r²SCAN+rVV10 predicts that HfSiTe (space group P4/nmm) has an exfoliation energy of 27.8 meV/Å² and an exfoliation energy without the dispersion term of 6.9 meV/Å².

an optimally tuned hybrid (PBE-based) predicts that Sr4LiB3N6 (space group Im-3m) has a tuned share of exact exchange at short range of 26.6 % and a spread of the Wannier function that it's tuned on of 1.69 Å².

r2SCAN meta-GGA gives WCu8Ag4P3S16 (space group Cm) a formation energy of -0.3 eV/atom.

r²SCAN+rVV10 predicts that the (2 1 0) surface of Cd2Si2As3P (space group C2) has a surface energy of 0.8 J/m2.

r2SCAN meta-GGA predicts that CdAg4Tb (space group F-43m) has a density of 9.80 g/cm³, an energy above competing phases of -3 meV/atom and a states at Fermi level of 0.47 per eV per atom.

r2SCAN meta-GGA gives Ge32PoSe31 (space group Pm-3m) a net magnetic moment of 0.0 μB/atom.

r2SCAN meta-GGA predicts that alpha-Ce (nonmagnetic calculation) has a formation energy of 0.0 eV/atom.

r2SCAN meta-GGA gives Mo4W3Ta2 (space group P-3m1) a volume of 16 Å³/atom.

r2SCAN meta-GGA gives the (0 1 0) surface of Ga2Rh5As (space group Pbam) a surface energy of 1.9 J/m2.

r2SCAN meta-GGA predicts that the (111) surface of Sc6Os7Al16 (space group Fm-3m) has an adsorption energy of whole CH4 in r2SCAN of -0.18 eV.

HSE06 hybrid DFT predicts that Al2CS (space group I-42d) has a net magnetic moment of 0.0 μB/atom.

the study of adsorption in HSE06 (starting from r²SCAN's structures) gives the (0 0 1) surface of ZrPbO4 (space group I41/a) an adsorption energy of H by HSE06 of -1.54 eV.

r²SCAN+rVV10, against HSE06's band edges gives interstitial Fe in MgTe (space group F-43m) a defect's donor level, below the conduction-band bottom of 0.64 eV, a defect's acceptor level, above the valence-band top of 2.95 eV and a defect's deepest level, from the nearer band edge of 0.64 eV.

r²SCAN+rVV10 predicts that Co5Fe (space group P-3m1) has a formation energy of -0.1 eV/atom.

r2SCAN meta-GGA predicts that the (1 1 4) surface of Zn2AgBO4 (space group I-42m) has a surface energy of 1.0 J/m2.

HSE06 hybrid DFT gives HfY2O5 (space group Cmcm) a calculated least direct gap of 5.96 eV, a density of 5.87 g/cm³ and an energy above competing phases of 30 meV/atom.

HSE06 hybrid DFT predicts that tetragonal Y2Ge2O7 has a calculated band gap of 5.8 eV.

r²SCAN+rVV10 predicts that KBiO2 (space group C2/c) has a volume of 18 Å³/atom. In experiments on it, the volume is 18.92 Å³/atom (diffraction).

r2SCAN meta-GGA predicts that the (3 1 -1) surface of In2Co3O8 (space group C2/m) has a surface energy of 1.2 J/m2.

DFT (PBEsol) gives PdNi4Hf (space group F-43m) a shear modulus of 104 GPa and a Young's modulus of 270 GPa.

HSE06 hybrid DFT gives CuIn5Te8 (space group C2) a net magnetic moment of 0.0 μB/atom.

r²SCANh gives AlIn7Si8O28 (space group C2) a net magnetic moment of 0.0 μB/atom.

r2SCAN meta-GGA gives the (1 -1 0) surface of Sc16PdBi15S48 (space group P1) a surface energy of 0.4 J/m2.

optB86b-vdW gives IrSr3 (space group Cmcm) a barrier to sliding of 12.91 meV/Å² and a barrier to sliding, at the harder gap if there are two of 12.91 meV/Å².